First-principles data

Formula & Space group & Case & experimental value & Theory & Atomic volume [Å3/atom] \\
\hline
rock-salt PbSe & Fm3̄m, cubic & -3% [001] uniaxial strain & unstrained PbSe (Fm-3m): volume 28.71 Å³/atom (diffraction) & GFN1-xTB (tight binding) & 25 \\
CaGaN & P4/nmm & - & volume 16.05 Å³/atom (diffraction) & DFT-PBEsol & 16 \\
hexagonal LaScO₃ (lanthanum scandium oxide) & P6̄m2, hexagonal & under 6 GPa & LaScO3 (Pnma) at ambient pressure: volume 13.31 Å³/atom (diffraction) & MS2 & 18 \\
Rb3VO8 & I-42m & - & - & PBEsol+U & 16 \\